First-principles data

When CaMn2Si2O8 (P1) is calculated with r2SCAN meta-GGA, the net moment is 0.61 μB/atom. When tetragonal FePtPd6 (No. 123) is calculated with DFT (PBEsol), the net moment is 0.62 μB/atom. When monoclinic Co2AuBi (No. 4) (under 4 GPa) is calculated with DFT (PBE), the net moment is 0.72 μB/atom. We ran r2SCAN meta-GGA on rhombohedral NiZnNBr (No. 160) (remark: not the ground state) and found that its net moment is 0.50 μB/atom. When rhombohedral KVTe2 (No. 160) is calculated with vdW-DF2, the net moment is 0.50 μB/atom. We ran r2SCAN meta-GGA on monoclinic Mn3Ag4ZnO8 (No. 12) and found that its net moment is 0.69 μB/atom. We ran PBE+D3(BJ) on trigonal MoReSSe3 (No. 156) and found that its net moment is 0.03 μB/atom. We ran vdW-DF-C09 on tetragonal Ba2FeNbO6 (No. 123) ((001) biaxial strain, ε = +2.4%) and found that its net moment is 0.40 μB/atom. We ran AM05 on Co4FePt3 (I4/mmm) (+3% biaxial strain in the (001) plane) and found that its net moment is 1.37 μB/atom. We ran HSE03 on stannite-type Cu2FeSnSe4 (+1.5% (001) biaxial strain, out-of-plane dimension fixed) and found that its net moment is 0.00 μB/atom. When tetragonal CoAg (No. 123) is calculated with SCAN, the net moment is 0.95 μB/atom. When karelianite (V2O3) (+2.4% uniaxial deformation along [0001], cell otherwise fixed) is calculated with DFT (PBEsol), the net moment is 0.44 μB/atom. When AgCu2Co2 (R3m) (on the lattice of AgCu2Al2) is calculated with vdW-DF-cx, the net moment is 0.68 μB/atom. We ran revPBE on hexagonal CsTiBr3 (No. 194) (+3% uniaxial strain parallel to [1-100]) and found that its net moment is 0.30 μB/atom. We ran LAK on rhombohedral NaFe4BiO8 (No. 160) (remark: not the ground state) and found that its net moment is 1.42 μB/atom. When monoclinic NaFeO2 (No. 12) ((001) biaxial strain, ε = -0.75%) is calculated with LAK, the net moment is 0.00 μB/atom. Experimentally, unstrained NaFeO2 (R-3m) has a saturation moment per atom of 1.25 μB (in a saturating field, pulsed-field magnetization to 25 T). When orthorhombic MnFe2Co4Ni5 (No. 47) (+1.2% uniaxial strain parallel to [001]) is calculated with DFT-LDA, the net moment is 1.24 μB/atom. We ran DFT-LDA on tetragonal Fe2PtNi9 (No. 123) (-1% uniaxial strain parallel to [100]) and found that its net moment is 0.95 μB/atom. When tetragonal VO2 (No. 141) is calculated with DFT (PBEsol), the net moment is 0.33 μB/atom. When rhombohedral MgOsO3 (No. 148) is calculated with DFT (PBE), the net moment is 0.20 μB/atom. We ran DFT (PBE) on Na2MnZnSb2 (P-4m2) and found that its net moment is 0.00 μB/atom. We ran PBE+U on orthorhombic AuCoPO4 (No. 63) and found that its net moment is 0.00 μB/atom. We ran SCAN on rhombohedral Sr3VMnO8 (No. 160) and found that its net moment is 0.15 μB/atom. We ran DFT (PBE) on trigonal CoPtCu (No. 156) and found that its net moment is 0.65 μB/atom.